Calculated properties

PdV3Ti2 (space group R-3m) / HSE12 / atomic volume 14.6 Å³/atom
ordered Sc0.25In0.5Al0.25N (space group Amm2), under 8 GPa pressure / r²SCAN / atomic volume 13.3 Å³/atom
LiSrAs (space group P4/nmm) / HISS+SOC / atomic volume 23.2 Å³/atom [lab value: LiSrAs (Pnma): volume 23.13 Å³/atom (295 K, diffraction)]
CoMn (space group Pm-3m), +1.2% (110) biaxial strain / MEAM (force field) / atomic volume 11.5 Å³/atom